Crystal; Space group; Case; experiment; Theory; Remark; Volume [Å³ per atom]
SnSi4C2Ge3; Cm; -2% biaxial strain in the (001) plane; -; DFT-PBEsol; -; 16.9
CsRb₃Au₄; P4/mmm; ordered P4/mmm structure with 50% unlike-atom pairs; -; DFT-r2SCAN; -; 35.7
LaCuOSe; P4/nmm; -; volume 18.19 Å³/atom (diffraction); PET-OMAD-S+D3(BJ) (machine-learned potential); doubtful: it relaxed to a cell whose proportions differ from the given one's by over 8%; 16.5
BaSrZr2O6; Fm-3m; +1.6% biaxial strain in the (111) plane; -; PET-MAD-S 1.6 (machine-learned potential); -; 14.8
W₆Ir₅Pt; Pmm2; -; -; DFT-r2SCAN; -; 15.0
TmCoZn2As3; Pnma; -; -; DFT-PBE; -; 18.4
HfSn3O8; Cmmm; -1% biaxial strain in the (001) plane; -; SevenNet-0 (machine-learned potential); -; 12.5
Sr₃Ge₂As₄; P2₁/c; +2% biaxial strain parallel to (001); unstrained Sr3Ge2As4 (P21/c): volume 27.21 Å³/atom (diffraction); DFT-PBEsol; -; 27.5
Ta₂NbCo₉; P3̄m1; -; -; DFT-PBE; -; 12.0
MnFeCo; I4mm; -; -; BLYP; doubtful; 11.4
SnGeSi₁₂; R3m; -; -; DFT-PBEsol; -; 21.1
BeHg₃O₄; I4̄2m; -; -; DFT-PBEsol; -; 14.0
InGa₂Al₃N₆; Cm; -; -; PET-OMat-S (machine-learned potential); -; 11.8
Heusler MgNi₂Sn; -; -; volume 14.17 Å³/atom (diffraction); DFT (LDA); -; 13.7
MoP; P6̄m2; -; volume 14.35 Å³/atom (diffraction); DFT-PBE; -; 14.6
Mg₂SnSiO₆; R3; +1.5% biaxial strain parallel to (101̄0); -; MACE-MPA-0+D3(BJ) (machine-learned potential); -; 10.3
Sn₅Ge₁₁; P3m1; -; -; GFN1-xTB (tight binding); -; 26.8
RbCdSb; P4/nmm; -; -; DFT-PBEsol; -; 33.2
ZrSi2O6; C222; -1% uniaxial strain along [010]; -; PET-OMat-S (machine-learned potential); -; 17.4
GeSi₇; P4̄3m; -; -; GFN1-xTB (tight binding); -; 22.3
SnMgS₂; P4mm; pressure: 4 GPa; -; DFT (LDA); -; 20.2
MnFe₂Co₂; Imm2; uniaxially strained by -2% along [100]; -; MEAM (force field); -; 11.6
AuAg; P-6m2; -; -; PET-OMat-S (machine-learned potential); -; 17.9
SnGe₄SiN₈; Pm; uniaxially strained by -0.8% along [100]; -; DFT-PBEsol; -; 12.6
W₃Mo₅N₈; P3m1; uniaxially strained by +1.6% along [0001]; -; DFT-r2SCAN; -; 10.2
TiMo; R3̄m; -; -; DFT-PBEsol; -; 15.7
Hf2N2O; Cmc21; -; -; DFT-PBEsol; doubtful; 19.7
PbFe₂HfO₆; R32; -; -; DFT-PBEsol; -; 10.8
YSc₂Ga₂N₅; R3̄m; -; -; DFT-r2SCAN; -; 11.2
Pb₂HgSe₃; P3̄m1; -; -; PW91; -; 27.9
NiTiO₃; R3c; +2% biaxial strain parallel to (0001); unstrained NiTiO3 (R-3): volume 10.11 Å³/atom (diffraction); PET-OMat-S (machine-learned potential); -; 10.6
PbZrO3; Amm2; -1.6% biaxial strain in the (010) plane; unstrained PbZrO3 (Amm2): volume 14.36 Å³/atom (diffraction); DFT-r2SCAN; -; 14.4